Calculated properties

Q: What does GGA-PBE give for rock-salt RbH (space group Fm-3m)?
A: The mean electron effective mass is 0.47 electron masses.

Task: estimate the PBE+D3 result for BiCl3 (space group P-31m).
Answer: mean electron effective mass 0.75 electron masses

Task: estimate the GGA-PBEsol result for ordered ZnTe0.25Se0.25S0.5 (space group Cm).
Answer: mean electron effective mass 0.13 electron masses

Task: estimate the LDA result for Ta2O5 (tantala) (space group Cmmm) (remark: doubtful).
Answer: mean electron effective mass 0.38 electron masses

Q: What does GGA-PBE give for O6PbSr2Ti (space group P4mm) (+1% [100] uniaxial strain, lateral dimensions fixed)?
A: The mean electron effective mass is 0.29 electron masses.

Q: What does AM05 give for ordered Hf0.5Ti0.5O2 (space group Pmc2_1) (+0.75% (100) biaxial strain)?
A: The mean electron effective mass is 1.51 electron masses.

Task: estimate the GGA-PBE result for rock-salt GaN (space group Fm-3m) (+0.8% uniaxial strain along [111]).
Answer: mean electron effective mass 0.22 electron masses
When unstrained GaN (P63mc) is measured, the electron mass is 0.22 m_e (300 K, experimental literature value).

Q: What does PBE+D3(BJ) give for TiSn2S3Se3 (space group P3m1) (+0.8% biaxial strain in the (0001) plane) (remark: doubtful: the gap is so narrow that the bands may be inverted)?
A: The mean electron effective mass is 0.76 electron masses.

Q: What does GGA-PBE give for ordered Sn0.25Si0.75O2 (space group P2/m)?
A: The mean electron effective mass is 0.39 electron masses.

Q: What does WC give for Ba2In2O5 (barium indate) (space group Ima2) (uniaxial strain ε = -2% along [100])?
A: The mean electron effective mass is 0.25 electron masses.

Task: estimate the AM05 result for Na2TaNbO6 (space group R3) (+1.5% biaxial strain in the (0001) plane) (remark: doubtful: the k-points may have missed a band edge, or a crossing of bands).
Answer: mean electron effective mass 2.86 electron masses

Q: What does GGA-PBE give for cubic cesium silver bismuth bromide?
A: The mean electron effective mass is 0.28 electron masses.

Task: estimate the rev-vdW-DF2 result for Ge2In2O5 (space group P-3m1).
Answer: mean electron effective mass 0.18 electron masses

Q: What does revTPSS give for KLuS2 (potassium lutetium sulfide) (space group R-3m)?
A: The mean electron effective mass is 0.46 electron masses.

Q: What does LDA give for Al3BP4 (space group R3m)?
A: The mean electron effective mass is 0.35 electron masses.

Task: estimate the GGA-PBEsol result for CsF6RbZr (space group P-3m1) (uniaxial strain ε = +0.75% along [1-100]).
Answer: mean electron effective mass 3.18 electron masses

Q: What does LDA give for ordered MnS0.5Se0.5 (space group C2/m) (uniaxial strain ε = +1.6% along [001]) (remark: doubtful)?
A: The mean electron effective mass is 0.80 electron masses.

Q: What does GGA-PBEsol give for YInOSe (space group R3m)?
A: The mean electron effective mass is 0.55 electron masses.

Q: What does revPBE give for BGa5P6 (space group Cm)?
A: The mean electron effective mass is 0.31 electron masses.

Task: estimate the LDA result for BBe2H2KO3 (space group R32).
Answer: mean electron effective mass 0.70 electron masses

Q: What does GGA-PBE give for NbAsO5 (space group P4/nmm) (+1% uniaxial strain along [110])?
A: The mean electron effective mass is 0.49 electron masses.

Q: What does r²SCAN give for Ba3O9PbTi2 (space group P4mm) (15 GPa)?
A: The mean electron effective mass is 0.33 electron masses.

Q: What does GGA-PBEsol give for ordered CsTa0.5Nb0.5O3 (space group Fm-3m)?
A: The mean electron effective mass is 0.39 electron masses.

Task: estimate the GGA-PBEsol result for ordered Mg0.5Cd0.5SnO3 (space group Pmn2_1) (+0.75% (001) biaxial strain).
Answer: mean electron effective mass 0.21 electron masses